Simulation summary

[an optimally tuned hybrid (PBE-based)] KAlTe2 (I-42d, no. 122): tuned fraction of short-range exact exchange = 39.8 %, ⟨r²⟩ − ⟨r⟩² of the Wannier function used for tuning = 2.88 Å²
[r²SCAN+rVV10] PbThF6 (Pc): formation energy = -3.8 eV atom⁻¹
[r²SCAN] MgNi2B2 (I4/mmm, no. 139): computed energy band gap = 0.0 eV
[r²SCAN+rVV10] Mg3Sb2 (Ia-3): density = 3.60 g/cm^3, energy above the lowest-energy combination of other phases = -99 meV per atom, atomization energy per atom = 2.70 eV atom⁻¹; vs experiment: Mg3Sb2 (α, P-3m1): density 4.088 g/cm³
[r²SCAN] LiNi2Al3 (P-3m1): total magnetic moment per atom = 0.0 μ_B/atom
[r²SCAN] Sc3Ni2PdAl3 (P-62m, no. 189): formation energy = -0.7 eV atom⁻¹
[PBE against the same mixture] NbAl4 (P4/nmm, no. 129), compare: mixture: formation energy from competing phases (GGA-PBE) = 27 meV per atom
[r²SCAN+U] LiV2O4 (P21212, no. 18): density = 4.43 g/cm^3, DOS at the Fermi level = 0.034 per eV per atom
[PBE] MgCoGe (P4/nmm, no. 129): volume = 16 Å³/atom
[r²SCAN] BaZn2 (C2/m, no. 12): total magnetic moment per atom = 0.0 μ_B/atom
[r²SCAN] LuPaPt2 (Amm2): density = 15.42 g/cm^3, energy above the lowest-energy combination of other phases = -43 meV per atom, atomization energy per atom = 6.75 eV atom⁻¹, DOS at the Fermi level = 0.72 per eV per atom
[r²SCAN] wurtzite lanthanum mononitride (P63mc, no. 186): volume = 22 Å³/atom; vs experiment: LaN (Fm-3m): volume 18.50 Å³/atom (diffraction)
[r²SCAN] NaLi2AlF6 (R3, no. 146): density = 2.96 g/cm^3, energy above the lowest-energy combination of other phases = 36 meV per atom, atomization energy per atom = 4.73 eV atom⁻¹
[r²SCAN] LaOs3B2 (P6/mmm, no. 191), no spin: volume = 14 Å³/atom
[r²SCAN] Ba3HfSn2O9 (P-3m1, no. 164): formation energy = -2.9 eV atom⁻¹
[r²SCAN] Ti3NiBe3Al2 (P-62m, no. 189): volume = 13 Å³/atom